Computed values

Crystal  Space group  System  Theory  Remark  Result  observed
LaFe3Sn2 intermetallic  P6/mmm  -  PET-OMat-S (machine-learned potential)  -  C44 44.43 GPa; ν_H 0.239; longitudinal wave velocity of the polycrystalline aggregate 4.230 km/s; transverse acoustic velocity v_T in polycrystalline form 2.476 km/s; Debye temperature from elastic constants 305.2 K  -
zincite (zinc(II) oxide)  -  -1% uniaxial strain along [1-100]  PW91  without LO-TO splitting  ω_max(Γ) 543 cm-1  unstrained ZnO (P63mc): highest zone-centre phonon = 551.7 cm⁻¹ (single crystal, 10 K, inelastic neutron scattering)
LiBaTiNbO6  F-43m  -  DFT (PBEsol)  -  formation energy per atom -2.88 eV per atom  -
manganese bismuth chloride Mn2BiCl  P-6m2  -  DFT (PBE)  -  lattice parameter a 4.120 Å; cell length c 6.454 Å; density 6.201 g/cm³; mean nearest-neighbour distance 2.841 Å  -
rock-salt sodium fluoride  -  -1% uniaxial strain along [110]  vdW-DF-cx  -  E_strain 0.283 meV atom⁻¹; uniaxial stress (+ tensile, − compressive) -0.717 GPa  -
SiGe  Pm  -0.8% uniaxial strain along [010]  DFT (PBE)  doubtful: the gap is so narrow that the bands may be inverted  electron effective mass m* 0.40 m0  -
strontium silver germanide SrAg2Ge2  I4/mmm  -  r2SCAN meta-GGA  -  density 6.934 g/cm³; mean nearest-neighbour distance 2.728 Å; lattice parameter a 4.459 Å; cell length c 10.81 Å; ⟨d_NN⟩ (Ag site, 4-fold coordination) 2.673 Å  a = 4.45, c = 10.85 Å (ThCr2Si2 type)
Ga2B4N3P3  P3m1  on the lattice of Al2B4N3P3  rev-vdW-DF2  doubtful: a control may not isolate what it is meant to, or may not be quite as described  mean nearest-neighbour distance 1.844 Å; mean first-shell distance at the Ga site 1.807 Å  -
MnTi2PbO6  R3  -  DFT (PBEsol)  -  formation energy per atom -2.31 eV per atom  -
tin copper oxide Sn3CuO4  P4mm  -  rVV10  -  atomic volume 17.3 Å^3/atom  -
hafnium dioxide  P4_2/nmc  -  DFT (PBE)  -  computed minimum direct band gap 4.943 eV  HfO2 (phase not stated): smallest direct gap = 5.9 eV
Ru3SiGe4  P3m1  -2.25% biaxial strain in the (0001) plane  r2SCAN meta-GGA  -  atomic volume 17.3 Å^3/atom  -
copper hafnium titanium antimonide CuHfTiSb3  Pmm2  -  PET-OMat-S (machine-learned potential)  -  bulk elastic modulus 91 GPa  -
1T-NbTe2  P-3m1  -  PBE+D3(BJ)  -  lattice parameter a 3.632 Å; cell length c 6.574 Å; density 7.696 g/cm³; mean nearest-neighbour distance 2.788 Å  NbTe2 (C2/m): density = 7.62 g/cm³; NbTe2 (P-3m1): a = 3.66 Å (nanostructure)
InGa3Al2N6  Cm  -  r2SCAN meta-GGA  -  directionally averaged hole effective mass (harmonic mean) 0.658 m0  -
VSnS3Se  P3m1  -  MACE-MPA-0 (machine-learned potential)  doubtful: it includes the strain energy of another functional's geometry  formation energy per atom -0.46 eV per atom  -
ordered TiSn0.5Ge0.5O4  Cmm2  -  DFT (PBEsol)  -  atomic volume 10.6 Å^3/atom  -
spinel magnesium gallate  Fd-3m  -2% biaxial strain in the (001) plane  DFT (PBE)  -  atomic volume 10.8 Å^3/atom  -
lead tin titanium oxide Pb2SnTiO6  I4mm  -  DFT (PBE)  -  directionally averaged hole effective mass (harmonic mean) 0.733 m0; C11 202.0 GPa; C12 44.89 GPa; C13 46.49 GPa; C33 50.99 GPa  -
ordered Sc0.25In0.25Al0.25Ga0.25N  Imma  -  DFT-LDA  -  computed minimum direct band gap 1.992 eV  -
SnGe2O6  C222  -  DFT (PBE)  -  computed minimum direct band gap 2.558 eV  -
ordered Mg0.5Zn0.5O  P3m1  +3% biaxial strain in the (0001) plane, other dimensions held  WC  -  computed minimum direct band gap 1.586 eV  Mg0.5Zn0.5O (alloy, P63mc): band gap = 4.5 eV (film)
LiCoF4  P21/c  -  MACE-MPA-0 (machine-learned potential)  not the ground state  atomic volume 11.7 Å^3/atom  volume = 10.65 Å³/atom (diffraction)
iron cobalt silicide FeCo2Si6  P-3m1  -2% uniaxial strain along [0001]  PET-OMat-S (machine-learned potential)  -  atomic volume 12.8 Å^3/atom  -